{"compound": "potassium thallium iodide (K2TlI3)", "space_group": "Immm", "method": "DFT-LDA", "atomic volume [Å³/atom]": 39.8}
{"compound": "Cd4PbS5", "space_group": "R3m", "system": "on the lattice of Cd4HgS5", "method": "revM06", "computed band-gap energy [eV]": 3.40}
{"compound": "4H-Ge", "space_group": "P63/mmc", "system": "uniaxially strained by -0.8% along [11-20]", "method": "GW (G0W0@HSE06)", "computed band-gap energy [eV]": 0.80}
{"compound": "HfZr3N", "space_group": "Pm-3m", "method": "PET-OMAD-S (machine-learned potential)", "Voigt–Reuss–Hill shear modulus [GPa]": 54.32, "E_VRH [GPa]": 143.4, "C11 [GPa]": 186.8, "C12 [GPa]": 105.9, "C44 [GPa]": 66.16, "ν (Hill average)": 0.320}
{"compound": "CsCd4P2As", "space_group": "P4/mmm", "method": "DFT (PBEsol)", "remark": "without LO-TO splitting", "highest Γ-point phonon frequency [cm⁻¹]": 256}
{"compound": "Sr2CdO2ClBr", "space_group": "I4mm", "method": "r2SCAN meta-GGA", "density [g/cm³]": 4.953, "average nearest-neighbor distance ⟨d_NN⟩ [Å]": 2.524, "lattice parameter a [Å]": 4.329, "c-axis lattice parameter [Å]": 15.56, "average Cd-site bond length (4 nearest neighbors) [Å]": 2.165}
{"compound": "Fe3Zn", "space_group": "Pm-3m", "method": "r2SCAN meta-GGA", "DOS near E_F (about ±0.2 eV) [states/eV per atom]": 0.723, "avg. Fermi velocity v_F [10⁵ m/s]": 2.708, "near-E_F spin polarization [%]": -74.83, "highest spin magnetic moment among all atomic sites [Bohr magnetons]": 2.738}
{"compound": "In2Ga2STe3", "space_group": "P3m1", "system": "-3% biaxial strain in the (0001) plane", "method": "r²SCAN+D3(BJ)", "strain component in the direction normal to (0001) [%]": 1.784}
{"compound": "InSnBi", "space_group": "F-43m", "method": "r2SCAN meta-GGA", "atomic volume [Å³/atom]": 33.7}
{"compound": "Zr-Cu-Sn compound ZrCuSn", "space_group": "P63mc", "method": "DFT (PBEsol)", "ΔE_f [eV atom⁻¹]": -0.45}
{"compound": "Nb-Zn compound NbZn2", "space_group": "P6/mmm", "method": "MACE-MPA-0 (machine-learned potential)", "atomic volume [Å³/atom]": 15.3, "observed": "NbZn2 (P63/mmc): volume = 15.02 Å³/atom (diffraction)"}
{"compound": "francium palladium sulfide (FrPdS2)", "space_group": "Cmcm", "method": "HISS", "computed band-gap energy [eV]": 0.00}